DFT results

We ran MACE-MPA-0 (machine-learned potential) on Mn4PtPd2Ni3 [P4mm] and found that its arithmetic mean of the Voigt and Reuss shear moduli is 52.83 GPa, its Hill-averaged Young's modulus is 143.2 GPa, its elastic constant C<sub>11</sub> is 194.5 GPa, its elastic constant C<sub>12</sub> is 140.8 GPa, its elastic constant C<sub>13</sub> is 155.8 GPa and its elastic constant C<sub>33</sub> is 184.4 GPa.

When zinc oxide (ZnO) (under +1.5% shear between [11-20] and [1-100]) is calculated with DFT (PBEsol), the directional harmonic mean hole mass ⟨1/m<sub>h</sub>*⟩⁻¹ is 0.443 m_0, the strain energy E<sub>s</sub> is 0.312 meV/atom and the shear stress τ is 0.574 GPa. As measured, unstrained ZnO (P63mc) has a hole mass of 0.59 m_e (overall value).

We ran r2SCAN meta-GGA on Cd2Sn3S3Se2 [R-3m] and found that its enthalpy of formation is -0.5 eV per atom.

When Sb2O3 [P63mc] (at 12 GPa) is calculated with MS-B86bl, the V/N is 13 Å3/atom. In experiments on Sb2O3 (Fd-3m) at ambient pressure, the volume is 17.17 Å³/atom (diffraction).

We ran r2SCAN meta-GGA on antifluorite rubidium oxide [Fm-3m, no. 225] (under 0.5 GPa pressure) and found that its V/N is 25 Å3/atom. As measured, Rb2O (Fm-3m) at ambient pressure has a volume of 25.52 Å³/atom (diffraction).

When chalcopyrite silver gallium selenide is calculated with r2SCAN meta-GGA, the calculated band gap is 0.8 eV. In experiments on it, the band gap is 1.7 eV (optical absorption edge).

When 1T-Sc<sub>2</sub>CCl<sub>2</sub> is calculated with DFT-LDA, the elastic constant C<sub>33</sub> is 48.73 GPa, the elastic constant C<sub>44</sub> is 8.76 GPa and the Poisson's ratio ν<sub>H</sub> in the Hill approximation is 0.259.

When α-cadmium diphosphide (under 4 GPa pressure) is calculated with GLLB-SC, the directional harmonic mean hole mass ⟨1/m<sub>h</sub>*⟩⁻¹ is 0.570 m_0.

We ran PBEsol+SOC on KUO3 [Pm-3m] and found that its highest spin magnetic moment among all atomic sites is 0.816 μ_B and its highest atom-resolved orbital moment m<sub>L</sub> in absolute value is 0.911 μ_B. Measurements on KUO3 (Pm-3m) find an ordered moment of 0.2 μB (for U, roughly, at a low temperature, by neutron diffraction, on a powder).

When ScBi<sub>2</sub>Sb [Cmc2<sub>1</sub>, no. 36] is calculated with MACE-MPA-0 (machine-learned potential) (remark: doubtful: it relaxed to a cell whose proportions differ from the given one's by over 8%), the minimum optical phonon frequency ω<sub>min</sub> at the Γ point (imaginary modes negative) is 22.52 cm⁻¹.

When C<sub>3</sub>H<sub>3</sub>BrN<sub>2</sub>O<sub>3</sub> [P2<sub>1</sub>/m, no. 11] is calculated with HSE06+D3, the V/N is 12 Å3/atom.

We ran PBEsol0+SOC on Sn2H6Cl5SeTa [Cmc21] and found that its calculated E<sub>g</sub>^dir is 4.034 eV.

We ran DFT-LDA on HfVO<sub>4</sub> [I-4m2, no. 119] (with the lattice vectors of HfSnO<sub>4</sub>) and found that its average DOS within approximately ±0.2 eV of the Fermi level is 0.665 states/eV per atom, its spin polarization around the Fermi energy is 97.51 % and its highest spin magnetic moment among all atomic sites is 1.020 μ_B.

When ordered GeSe<sub>0.25</sub>Te<sub>0.75</sub> [Cm, no. 8] (under +3.6% shear between [010] and [001]) is calculated with HSE06 hybrid DFT, the average nearest-neighbour interatomic distance is 2.707 Å, the shortest bond length from Te to its first coordination sphere is 2.780 Å and the distance from tellurium to the furthest atom in its first coordination sphere is 3.404 Å.

We ran TPSS on Ba<sub>2</sub>SrCaP<sub>2</sub>O [Cmme, no. 67] (remark: doubtful: it includes the strain energy of another functional's geometry) and found that its enthalpy of formation is -1.7 eV per atom.

We ran r2SCAN meta-GGA on LaMoN<sub>3</sub> [P2<sub>1</sub>/m, no. 11] and found that its V/N is 17 Å3/atom.

When tetragonal calcium tungstate is calculated with r2SCAN meta-GGA, the median energy of optical transitions is 8.808 eV.

When MnNi<sub>5</sub> [P-62m, no. 189] ((0001) biaxial strain, ε = -1.5%) is calculated with PBEsol+DMFT, the calculated band gap is 0.0 eV.

We ran DFT (PBEsol) on Cs<sub>2</sub>RbFeF<sub>6</sub> [I4/m, no. 87] (ferromagnetic (001) planes stacked antiferromagnetically) and found that its highest spin magnetic moment among all atomic sites is 3.911 μ_B and its energy relative to the ferromagnetically initialized state is 0.04 meV per Fe atom.

We ran HSE06 hybrid DFT on Ag<sub>3</sub>SCl<sub>2</sub> [Immm, no. 71] and found that its average DOS within approximately ±0.2 eV of the Fermi level is 0.252 states/eV per atom.

We ran rSCAN on SrAl<sub>2</sub>SnO<sub>6</sub> [P4/mmm, no. 123] and found that its average DOS within approximately ±0.2 eV of the Fermi level is 0.177 states/eV per atom.

We ran SevenNet-0 (machine-learned potential) on BaIrGa<sub>2</sub> [Cmcm, no. 63] (remark: doubtful: it relaxed to a cell whose proportions differ from the given one's by over 8%) and found that its arithmetic mean of the Voigt and Reuss shear moduli is 14.99 GPa, its Hill-averaged Young's modulus is 41.60 GPa, its Poisson's ratio ν<sub>H</sub> in the Hill approximation is 0.388, its v<sub>L</sub> (polycrystal) is 3.129 km/s, its speed of sound (shear waves, polycrystal) is 1.340 km/s and its elastic-constant Debye temperature T<sub>D</sub> is 157.8 K.

When B11 TiAg [P4/nmm, no. 129] (ε_[110] = +0.8%, uniaxial) is calculated with r2SCAN meta-GGA, the average Poisson strain is -0.313 %.

We ran HSE06 hybrid DFT on Rh3Cu7 [Cm] and found that its calculated band gap is 0.0 eV.